First-principles data

Formula	Symmetry	System	lab value	Functional	Result
elemental nitrogen	C222_1	under 1 GPa pressure	N2 (Pa-3): optical gap = 8.5 eV (film, 6 K, VUV absorption)	MS1	calculated electronic band gap 7.9 eV
intermetallic LiNbIrTl	F-43m	-	-	WC	hole effective mass (harmonic mean over directions) 0.262 m_0; G_Hill 56.54 GPa; isotropic Young's modulus in the Voigt–Reuss–Hill (VRH) scheme 152.1 GPa; single-crystal elastic constant C11 208.9 GPa; single-crystal elastic constant C12 140.6 GPa